First-principles data

r2SCAN+rVV10 gives a (111)-oriented orthorhombic germanium disulfide surface [Fdd2, #43] a surface energy of 0.27 J/m².

r2SCAN meta-GGA predicts that tetragonal CsSb$_{4}$Ta$_{12}$W$_{14}$ [P4/mmm, #123] has a volume of 19.8 Å³ per atom.

r2SCAN+rVV10 gives SrCaBe2O4 [Pc] an energy above competing phases of 44 meV/atom.

r2SCAN+U gives monoclinic AlCu$_{16}$La$_{15}$O$_{48}$ [Cm, #8] a shear modulus of 75 GPa and a Young's modulus of 194 GPa.

HSE06 hybrid DFT gives trigonal Al$_{28}$MgO$_{42}$ [P3, #143] a calculated band gap of 2.43 eV.

r2SCAN meta-GGA predicts that a (10$\bar{1}$0)-oriented hexagonal molybdenum monoarsenide surface [P$\bar{6}$m2, #187] has a surface energy of 1.86 J/m².

r2SCAN meta-GGA predicts that La3Sb2Se3 [P4/nmm] has a density of 6.49 g/cm³, a cohesive energy of 4.94 eV/atom and a states at Fermi level of 0.255 per eV per atom.

r2SCAN+rVV10 predicts that Li2HfGeO5 [P4/nmm] has a volume of 11.3 Å³ per atom.

r2SCAN meta-GGA gives Nb5Pd4Au6 [P42/n] an energy of formation of -0.25 eV per atom.

r2SCAN meta-GGA predicts that PaF5 [Cmc21] has a calculated least direct gap of 4.71 eV and a calculated band gap with spin-orbit coupling of 4.31 eV.

PBEsol ΔSCF, scaled to measurement predicts that orthorhombic BaO$_{4}$SiSr [Pnma, #62] has an estimated energy of Ce³⁺'s lowest 4f-5d absorption of 3.48 eV.

r2SCAN meta-GGA predicts that CsPaAs2 [P-3m1] has a net moment of 0.00 μB per atom.

r2SCAN meta-GGA predicts that Ca4TiSnGe4F30 [R-3] has an energy of formation of -3.27 eV per atom.

r2SCAN meta-GGA gives orthorhombic CoGe$_{2}$Pt [Pmn2$_{1}$, #31] a volume of 14.8 Å³ per atom.

r2SCAN meta-GGA predicts that tetragonal Al$_{2}$Fe$_{2}$Os [I4/mmm, #139] has a volume of 13.0 Å³ per atom.

r2SCAN meta-GGA predicts that the (132) surface of Y3IrO [Cmcm] has a surface energy of 1.07 J/m².

r2SCAN+rVV10 predicts that tetragonal Al$_{2}$CdP$_{4}$Si [I$\bar{4}$, #82] has a net moment of 0.00 μB per atom.

r2SCAN+rVV10 predicts that monoclinic Cl$_{3}$GeTl [Pc, #7] has a net moment of 0.00 μB per atom.

r2SCAN meta-GGA predicts that Ba2TiSnO6 [Fm-3m] has an energy of formation of -2.94 eV per atom.

r2SCAN+U gives Ba2FeTaO6 [Fm-3m] a net moment of 0.00 μB per atom.

r2SCAN meta-GGA gives a (010)-oriented orthorhombic GaZr$_{3}$ surface [Pmma, #51] a surface energy of 1.71 J/m².

HSE06 hybrid DFT predicts that LuSI [Pmmn] has a volume of 36.5 Å³ per atom.

r2SCAN meta-GGA gives trigonal Ge$_{32}$Y$_{15}$ [P321, #150] a mean surface energy of the equilibrium shape of 0.59 J/m², a share of the equilibrium shape on its main form of face of 56 %, a flatness of the equilibrium shape of 2.35, an elongation of the equilibrium shape of 1, a sphericity of the equilibrium shape of 0.79 and a formation energy of a 5 nm particle of -0.489 eV per atom.

r2SCAN meta-GGA predicts that Zn3N2 [P63mc] has a bulk modulus of 116 GPa.